Simulation summary

Q: What does PBEsol give for the cesium thallium chloride Cs₄TlCl₅ (space group I4, #79) (+2.4% [100] uniaxial strain, lateral dimensions fixed)?
A: The total energy per atom referenced to zero strain is 1.996 meV atom⁻¹ and the uniaxial stress (+ tensile, − compressive) is 0.647 GPa.

Q: What does PBEsol give for intermetallic WPdCo (space group Cmcm, #63)?
A: The θD^el is 395.4 K.

Q: What does PBEsol give for the manganese nickel palladium selenide MnNiPdSe₆ (space group P312, #149) (remark: not the ground state)?
A: The net magnetic moment μ is 0.32 μB per atom.

Task: estimate the PBEsol result for the silver copper indium telluride AgCuIn₂Te₄ (space group I4̄2m, #121) ((001) plane strained biaxially by +2%, remaining dimensions unchanged) (remark: without LO-TO splitting).
Answer: ω_max(Γ) 163 cm^-1

Q: What does PBEsol give for VNi6Bi (space group P4/mmm) (-2% biaxial strain in the (001) plane)?
A: The min. optical phonon freq. at Γ (imag. as negative) is -32.70 cm^-1.

Q: What does HSE06 give for intermetallic HfBi₂ (space group P4/nmm, #129)?
A: The E_f is -0.12 eV per atom.

When MnFe2Si (Fm-3m) is measured, a = 5.67 Å (polycrystal, 295 K, X-ray diffraction).
Task: estimate the PBEsol result for Heusler MnFe₂Si.
Answer: a 5.520 Å, mass per unit volume 7.691 g/cm^3, mean nearest-neighbor separation 2.390 Å, shortest center-to-vertex distance in the Mn coordination polyhedron 2.390 Å and longest Mn bond length in the first coordination shell 2.390 Å

Task: estimate the PBEsol result for GeSiO4 (space group Cmmm) (-1% biaxial strain in the (001) plane).
Answer: min. optical phonon freq. at Γ (imag. as negative) 178.5 cm^-1, direction-averaged lattice contribution to the thermal conductivity at 300 K 54.03 W/m·K and average lattice thermal conductivity of the isotopically pure crystal at 300 K 57.01 W/m·K

Task: estimate the PBEsol result for intermetallic TaCuGa₂ (space group P4/mmm, #123).
Answer: bulk modulus K 161 GPa

Q: What does mBEEF give for the copper silver aluminum telluride CuAgAl₂Te₄ (space group I4̄, #82)?
A: The volume per atom is 28.7 Å³/atom.

Q: What does optPBE-vdW give for ScMgPt2Al (space group I-4m2)?
A: The min. optical phonon freq. at Γ (imag. as negative) is 82.42 cm^-1.

Task: estimate the r2SCAN result for NaLiCoSnO₄ (space group P2/m, #10).
Answer: net magnetic moment μ 0.38 μB per atom

Q: What does PBEsol give for MgBeGe₂As₃P (space group P1, #1)?
A: The mass per unit volume is 4.220 g/cm^3, the mean nearest-neighbor separation is 2.301 Å, the a is 5.543 Å, the cell length b is 5.582 Å, the lattice parameter c is 6.764 Å and the average bond length from P to its 4 closest atoms is 2.343 Å.

Task: estimate the PBEsol result for In₃P₂Sb (space group Imm2, #44).
Answer: polycrystalline shear modulus in the Voigt-Reuss-Hill approximation 27.45 GPa, VRH-averaged elastic modulus E 70.95 GPa, VRH Poisson's ratio 0.292, Vickers hardness (empirical model) 4.145 GPa, vL (polycrystal) 4.244 km/s and isotropic aggregate VS 2.300 km/s

Task: estimate the EAM (force field) result for intermetallic Fe₆Co₃Ni (space group Amm2, #38).
Answer: θD^el 415.4 K

Q: What does HSE06 give for InB₃N₄ (space group Cm, #8) (biaxially strained by +1% in the (001) plane)?
A: The calculated electronic band gap is 2.03 eV.

Q: What does PET-OMat-S (machine-learned potential) give for the hafnium tantalum silicide HfTaSi (space group P4/nmm, #129)?
A: The E_f is -0.63 eV per atom.

Q: What does r2SCAN give for the cesium rubidium sulfide Cs₃RbS₂ (space group P4̄m2, #115) (P = 1 GPa)?
A: The min. optical phonon freq. at Γ (imag. as negative) is 43.98 cm^-1, the ε∞ (isotropic average) is 3.291, the polarization-averaged long-wavelength refractive index is 1.814 and the Δn (ne − no) is 0.000.

Task: estimate the LDA result for Nb₃CN₂ (space group Amm2, #38).
Answer: volume per atom 11.4 Å³/atom

Q: What does evGW0@r2SCAN give for the rhenium aluminum germanide ReAlGe (space group P4/nmm, #129) (constrained to the ReAlSi lattice)?
A: The calculated electronic band gap is 0.30 eV.

Task: estimate the r2SCAN+D3(BJ) result for NbS₂F₂ (space group P1̄, #2) (P = 4 GPa).
Answer: min. optical phonon freq. at Γ (imag. as negative) 131.0 cm^-1

In the lab, unstrained ZnS (F-43m) shows a volume of 19.78 Å³/atom (diffraction).
Q: What does MS-PBEl give for zincblende zinc sulphide (space group F4̄3m, #216) (biaxially strained by +2% in the (110) plane)?
A: The volume per atom is 20.8 Å³/atom.

Task: estimate the r2SCAN+rVV10 result for InB3P3Sb (space group P3m1).
Answer: volume per atom 16.2 Å³/atom

Task: estimate the r2SCAN result for intermetallic Ti₄RhPd (space group P4/mmm, #123).
Answer: density of electronic states g(E) within roughly 0.2 eV on either side of the Fermi level 0.619 states/eV per atom, intraband plasma frequency ωp (isotropic average) 3.827 eV, bare in-plane plasma frequency ωp,ab 4.214 eV, bare c-axis plasma frequency ωp,c 2.903 eV, ⟨ρλ⟩ (orientational average) 13.52 10⁻¹⁶ Ω m² and basal-plane resistivity scaling figure of merit (ρ0λ) 11.11 10⁻¹⁶ Ω m²

Task: estimate the PBEsol result for the strontium magnesium arsenide SrMg₂As₂ (space group I4/mmm, #139) (remark: doubtful: the gap is so narrow that the bands may be inverted).
Answer: me* 0.24 m_0

Q: What does SevenNet-l3i5 (machine-learned potential) give for NbTaMo4 (space group Cmmm)?
A: The volume per atom is 16.6 Å³/atom.

Measurements on unstrained LiAlSe2 (Pna21) find a band gap of 3.6 eV (powder, optical band gap).
Q: What does HSE06 give for LiAlSe2 (space group P-3m1) (on the lattice of LiAlS2)?
A: The calculated smallest valence-to-conduction band gap at the same k-point is 3.699 eV.

In the lab, YOH (fcc) shows an optical gap of 3.6 eV (film, direct allowed transitions, approximate value).
Q: What does HSE12 give for cubic YOH (space group F4̄3m, #216)?
A: The calculated electronic band gap is 5.41 eV.

Q: What does PET-OMat-S+D3(BJ) (machine-learned potential) give for AlSiS₃ (space group P3̄1m, #162)?
A: The min. optical phonon freq. at Γ (imag. as negative) is 140.3 cm^-1.

Q: What does rev-vdW-DF2 give for CaCu2As2 (space group P-3m1) (on the lattice of CaMn2As2)?
A: The density of electronic states g(E) within roughly 0.2 eV on either side of the Fermi level is 0.833 states/eV per atom.

Q: What does BLYP give for the silver palladium germanide Ag₄Pd₄Ge (space group I4/mmm, #139) (remark: doubtful: it includes the strain energy of another functional's geometry)?
A: The E_f is 0.03 eV per atom.

Q: What does WC give for Hf4PdIn (space group P2/m)?
A: The density of electronic states g(E) within roughly 0.4 eV on either side of the Fermi level is 0.787 states/eV per atom.